formula; symmetry; system; theory; polycrystalline P-wave velocity [km/s]; v_t (polycrystal) [km/s]; θ_D^el [K]; experiment
zinc-blende AlAs; -; -; PBEsol; 5.817; 3.268; 381.1; longitudinal speed of sound 5.7 km/s (approximate, derived from GaAs/AlAs superlattice line frequencies with elastic model, along growth axis, Raman folded acoustic phonons), Debye temperature 416 K (single crystal)
TiNi2Al; Fm-3m; -; PET-OMAD-S (machine-learned potential); 6.233; 3.175; 457.9; Debye temperature 411 K (calorimetric, low-temperature specific heat)
Na2Te; Fm-3m; -2% uniaxial strain along [001]; PBEsol; 3.441; 1.934; 202.8; -
antifluorite Li2S; -; (110) biaxial strain, ε = +3%; PBEsol; 6.879; 4.382; 572.2; -